Calculated properties

DD-RSH-CAM predicts that a neutral In vacancy (site 2 of 2) in CsKIn2I4 [P2/m] (32-atom cell) (remark: doubtful: the k-mesh, or the interpolation on it, may be too coarse) has a theoretical widest DOS gap near the Fermi level EF of 2.696 eV.
As measured, KNbO3 (Pm) has a = 4.046 Å (nanostructure, 298 K, diffraction, on the paper's own axes). DFT (r2SCAN) predicts that KNbO₃ [Pm] has a lattice parameter a of 4.049 Å, a b of 3.967 Å and a c of 4.051 Å.
HSEsol predicts that a (101)-oriented surface of NbV₄Mn₅ [P4/mmm] (8.5 Å thick) has a theoretical electronic band gap of 0.00 eV.
DFT (r2SCAN) gives a neutral nitrogen interstitial in SrMg₆Al₂ [P4/mmm] (72-atom host supercell) a density of states within about 0.4 eV of the Fermi energy of 0.415 states/eV per atom.
PBEsol+DMFT predicts that the (110) surface of Rh4Co [I4/m] (8.3 Å film) has a largest long-lived d-shell local moment in the paramagnetic state of 1.214 Bohr magnetons, a maximum instantaneous local moment of a d shell of 1.824 Bohr magnetons and a mass enhancement factor of 1.901.
LC-ωPBE gives tin replacing phosphorus in BaThP₂O₈ [C2/c] (site fraction 1/8) (remark: doubtful) a theoretical widest DOS gap near the Fermi level EF of 8.271 eV.
hybrid DFT (HSE06) gives a neutral Au vacancy (next to 1 Au, 4 Ca, 3 In and 3 Pd) in Ca2PdAu3In2 [P3m1] (32-atom cell) a density of states within about 0.4 eV of the Fermi energy of 0.386 states/eV per atom.
Experiment gives CuInSe2 (I-42d) a shear modulus of 21.81 GPa (polycrystal, 295 K, from pulse-echo speeds of sound). Experiment gives CuInSe2 (chalcopyrite, I-42d) a hole mass of 0.71 m_e (300 K) and a Young's modulus of 68.8 GPa (ultrasound). DFT (PBEsol) predicts that CuInSe₂ [I4̄2m] has a harmonic average of the effective mass of holes over crystal directions of 1.936 mₑ, a modulus of rigidity (Hill average) of 8.91 GPa, an aggregate Young's modulus Y (VRH) of 23.58 GPa, an elastic tensor component C11 of 35.76 GPa, an elastic tensor component C12 of 28.74 GPa and an elastic tensor component C13 of 11.67 GPa.
rev-vdW-DF2 gives atokite (Pd₃Sn) a theoretical electronic band gap of 0.00 eV.
DFT (PBEsol) gives tin replacing carbon (site 1 of 6) in Nb₂WSi₃C₆ [P3m1] (site fraction 1/24) a density of states within about 0.4 eV of the Fermi energy of 0.314 states/eV per atom.
DFT-LDA gives tin replacing aluminum in Pd₂Au₂Al [I4/mmm] (site fraction 1/5) a density of states within about 0.4 eV of the Fermi energy of 0.327 states/eV per atom.
DFT (r2SCAN) predicts that a (010)-oriented surface of Sr₂UCu₂S₅ [C2/m] (3.9 Å thick) has a surface formation energy of 0.66 J/m^2.
HSEsol predicts that the (010) surface of Mg6InGa5 [C2/m] (6.4 Å film) has a theoretical electronic band gap of 0.00 eV.
DFT (r2SCAN) predicts that a (112̄0)-oriented surface of Mg₄IrRhGe₂ [P6̄m2] (6.4 Å thick) (remark: doubtful) has a density of states within about 0.2 eV of the Fermi energy of 0.474 states/eV per atom.
DFT (PBEsol) gives Ga substituting for Co in MnCoPt6 [P4/mmm] (1 in 4) (remark: not the ground state; doubtful) a total spin moment per cell of 26.08 Bohr magnetons.
HISS+SOC gives a (110)-oriented surface of CaIrO3-type MgGeO₃ (8.1 Å thick) an E_vac − E_VBM of 7.80 eV.
N12-SX gives lead replacing vanadium in Cs₂VBr₆ [Fm3̄m] (site fraction 1/4) a total spin moment per cell of 3 Bohr magnetons and a maximum local spin moment of 0.976 Bohr magnetons.
When PbO2 (Pbcn) is measured, the bulk modulus is 141 GPa (II). MACE-MPA-0 (machine-learned potential) predicts that alpha-PbO₂ [Pbcn] has a bulk modulus of 100 GPa.
HISS gives a (112̄0)-oriented surface of BaLa₂Pt [R3̄m] (10.6 Å thick) a theoretical electronic band gap of 0.00 eV.
As measured, bulk TeO2 (alpha-TeO2 (paratellurite), P41212) has a smallest direct gap of 3.79 eV (powder, diffuse reflectance spectroscopy). DFT (r2SCAN) predicts that a (101)-oriented surface of alpha-TeO₂ [P4₁2₁2] (12.2 Å thick) has a theoretical smallest direct gap of 3.050 eV.
hybrid DFT (HSE06) gives a neutral Mn vacancy (site 1 of 3) in V2Mn3CoSi2 [R3m] (32-atom cell) (remark: doubtful: a missing or small moment may come from starting with too little spin, or none) a density of states within about 0.4 eV of the Fermi energy of 0.340 states/eV per atom.
DFT (PBEsol) gives cadmium replacing aluminum (site 3 of 3) in Ag₃InAl₂Se₆ [I4̄] (site fraction 1/4) a substitutional energy of 1.58 eV.
PET-OMat-S (machine-learned potential) gives Sn₆Te₃SeS₄ [P1] a V/N of 30.0 Å³ per atom.
SevenNet-l3i5+D3(BJ) (machine-learned potential) gives TaRhCuGa [F-43m] (remark: doubtful: the cell is unstable against strain in DFT) an elastic tensor component C11 of 204.2 GPa, an elastic tensor component C12 of 232.5 GPa and an elastic tensor component C44 of 64.21 GPa.
DFT (PBEsol) gives a (010)-oriented film of Ga₃Al₂NP₄ (film thickness ~8 Å, plane indexed on the ordered lattice, Sb replacing the outermost P atoms) an E_vac − E_VBM of 4.87 eV.
HISS predicts that a two-dimensional crystal of MoO₂Cl₂ [Cc] (2 ML) (remark: doubtful) has a harmonic average of the effective mass of holes over crystal directions of 4.585 mₑ.
SOGGA gives the (110) surface of Ru2CuAl3 [P4/mmm] (8.6 Å film) (remark: doubtful: it includes the strain energy of another functional's geometry) a surface formation energy of 2.27 J/m^2.
MACE-MPA-0+D3(BJ) (machine-learned potential) gives Cd₃O₂S [Cc] a bulk modulus of 83 GPa.
r²SCAN+SOC gives tin replacing bismuth in Sc₄ZrNi₂Bi [Fmmm] (site fraction 1/4) a density of states within about 0.4 eV of the Fermi energy of 0.965 states/eV per atom.
PBEsol+D3(BJ) gives beryllium replacing magnesium (6-fold site) in Mg₂ZnAs₂ [P3m1] (site fraction 1/12) a theoretical widest DOS gap near the Fermi level EF of 0.482 eV and a theoretical energy of the lowest unoccupied state relative to the highest occupied state of 0.482 eV.
DFT-LDA gives a neutral arsenic antisite on the aluminum site (site 5 of 6) in Al₆AsSb₅ [Cm] (pure-element reservoirs, 48-atom supercell) (remark: doubtful: it includes the strain energy of another functional's geometry) a ΔEf of 1.52 eV.
r²SCAN+SOC predicts that Ca₆YSe₈ [I4/mmm] has a density of states within about 0.4 eV of the Fermi energy of 0.367 states/eV per atom.